First-principles data

Task: estimate the DFT-PBE result for As1 Nb2 P1 (space group Pc) (biaxially strained by -2.25% in the (001) plane).
Answer: volume 16 Å³ per atom

Task: estimate the HSE06@PBE result for Al1 In1 O3 (space group P63/mmc) (constrained to the LuAlO3 lattice).
Answer: calculated direct band gap 4.050 eV

Q: What does DFT-PBE give for Sc2Se3 (scandium(III) selenide) (space group Pnma) (biaxially strained by +2% in the (100) plane)?
A: The volume is 22 Å³ per atom.

Task: estimate the DFT-r2SCAN result for Cu4 K1 Se3 (space group P4/mmm) (under uniaxial strain of +2.4% in the [100] direction).
Answer: volume 20 Å³ per atom

Task: estimate the EAM (force field) result for Co3 Fe1 (space group Pm-3m).
Answer: shear modulus (VRH average) 50.41 GPa, polycrystalline Young's modulus (Hill) 136.9 GPa, C11 184.7 GPa, C12 149.0 GPa, C44 97.74 GPa and Poisson's ratio (Voigt–Reuss–Hill average) 0.358

Task: estimate the DFT-PBEsol result for Pb4Se3Te (space group C2/m) (+1.5% biaxial strain in the (100) plane, other dimensions held) (remark: doubtful).
Answer: harmonic mean of the directional hole effective masses 0.117 m0

Task: estimate the PBE+D2 result for an atomically thin sheet of CaI2 (calcium iodide).
Answer: ionization potential 6.6 eV

Q: What does DFT-PBE give for La1 O6 Y3 (space group R32) (R3 site ordering, fraction of unlike pairs = 38%) (remark: doubtful: it includes the strain energy of another functional's geometry)?
A: The relative energy taking the R3 atomic ordering with 50% unlike-species pairs as zero is 3.835 meV per atom.

Task: estimate the DFT-r2SCAN result for Ir2Si (space group P63/mmc) (at 20 GPa).
Answer: DOS within ~0.2 eV of EF 0.421 states/eV per atom

Q: What does DFT-PBEsol give for Ge3 Si5 (space group Pmm2) (biaxially strained by +1.5% in the (001) plane)?
A: The E_strain is 4.392 meV per atom and the mean in-plane stress σ∥ (positive = tensile) is 2.200 GPa.

Q: What does DFT-PBE give for GaBO3 (gallium borate) (space group R-3c) (constrained to the ScBO3 lattice)?
A: The mean NN distance is 1.551 Å and the mean distance d_avg of the 6 nearest atoms from the Ga site is 2.134 Å.

Task: estimate the DFT-PBE result for InGa3Sb4 (space group P3m1).
Answer: volume 32 Å³ per atom

Q: What does MACE-MPA-0 (machine-learned potential) give for alpha-GeTe (space group R3m)?
A: The volume is 29 Å³ per atom.
In the lab, GeTe (Fm-3m) shows a volume of 26.81 Å³/atom (diffraction).

Q: What does DFT-PBE give for Co6 Fe1 Mn1 (space group P4/mmm) (biaxially strained by -1.6% in the (110) plane) (remark: doubtful)?
A: The DOS within ~0.2 eV of EF is 1.259 states/eV per atom, the spin polarization ratio near the Fermi energy is -32.68 % and the largest single-site spin moment (m_max) is 2.457 Bohr magnetons.

Task: estimate the PBE+U result for Co1 Cs1 F4 K1 (space group P1).
Answer: largest single-site spin moment (m_max) 2.770 Bohr magnetons

Q: What does MACE-MPA-0 (machine-learned potential) give for La1 O6 Ru1 Sr2 (space group R-3) (biaxially strained by -3% in the (11-20) plane)?
A: The volume is 15 Å³ per atom.

Task: estimate the DFT-r2SCAN result for WC-type NbN (space group P-6m2).
Answer: volume 11 Å³ per atom
In experiments on it, the volume is 10.44 Å³/atom (diffraction).

Task: estimate the rev-vdW-DF2 result for cubic boron nitride.
Answer: shear modulus (VRH average) 386.0 GPa, polycrystalline Young's modulus (Hill) 864.1 GPa and energy per atom referenced to the P63/mmc structure -7.44 meV per atom
Experimentally, BN (F-43m) has a shear modulus of 409 GPa (cubic, isotropic average) and a Young's modulus of 850 GPa (cubic, ceramic, 298 K).

Task: estimate the revPBE result for an atomically thin sheet of GeSb2Te4 (GST124) (remark: doubtful).
Answer: ionization potential 5.1 eV

Task: estimate the DFT-r2SCAN result for C2 Ge3 Si4 Sn1 (space group Cm) (biaxially strained by +1% in the (001) plane).
Answer: first-shell Si bond distance (max.) 2.097 Å and strain perpendicular to the (001) plane -0.562 %

Task: estimate the MS2 result for an atomically thin sheet of Ga1 In1 S2.
Answer: calculated direct band gap 2.524 eV

Task: estimate the DFT-PBEsol result for Cu4 O1 S1 (space group P-43m) (under uniaxial strain of -1% in the [111] direction).
Answer: unit-cell parameter a 4.541 Å, theoretical density 5.361 g/cm³, mean NN distance 1.880 Å, shortest S–X distance (X in the first shell) 2.095 Å, first-shell S bond distance (max.) 2.096 Å and mean ε_trans 0.503 %

Q: What does PET-MAD-S 1.6 (machine-learned potential) give for As2 In3 P1 (space group P3m1)?
A: The volume is 27 Å³ per atom.

Task: estimate the DFT-PBEsol result for Mg3 O4 Zn1 (space group Pm-3m) (at p = 20 GPa).
Answer: volume 9 Å³ per atom